Computed values

V2OCl4 in #3 by r²SCAN+U+rVV10 => theoretical band gap 0.53 eV
CuNaO in #139 by HSE06 => theoretical band gap 2.68 eV
Sr3BiN in P63/mmc by HSE06 with spin-orbit coupling => theoretical band gap 0.74 eV; vs measured: Sr3BiN (Pm-3m): optical gap = 0.89 eV (at an unstated temperature, by diffuse reflectance, on a powder)
Ti2NiTe5 in #63 by r²SCAN+rVV10 => theoretical band gap 0.00 eV
SrYGaTe4 in P2/c by r2SCAN => theoretical band gap 1.13 eV
InCu3 in #194, nonmagnetic calculation by r2SCAN => theoretical band gap 0.00 eV
Sn2GeO6 in #19 by r²SCAN+rVV10 => theoretical band gap 2.30 eV
TiSi2O5 in #1 by r²SCAN+U => theoretical band gap 0.95 eV